First-principles data

Compound & Symmetry & System & Theory & Result & experimental value \\
\hline
Sb2S3 & R-3m & sheet, 2 layers & LDA (VWN) & CBM effective mass 0.14 m0 & - \\
orthorhombic CrO3 & Ama2, no. 40 & Cl-for-O substitution (ClO) (site 3 of 3), 1 in 24 & r²SCAN+rVV10 & a-axis length 5.761 Å; b lattice parameter 8.225 Å; c-axis lattice parameter 4.822 Å; average distance from the dopant site to its 2 nearest neighbors 2.230 Å; ΔV_atom/V_atom 3.998 % & - \\
orthorhombic In3PAsSb (100) surface & Imm2, no. 44 & 6.6 Å film & vdW-DF-cx & VBM depth below vacuum 4.61 eV & - \\
stishovite (SiO2) & P42/mnm, no. 136 & (110) surface plane, 11.8 Å film & LDA & calculated minimum direct band gap 3.923 eV & bulk SiO2 (P42/mnm): optical gap = 8.75 eV (single crystal, 290 K, optical absorption threshold) \\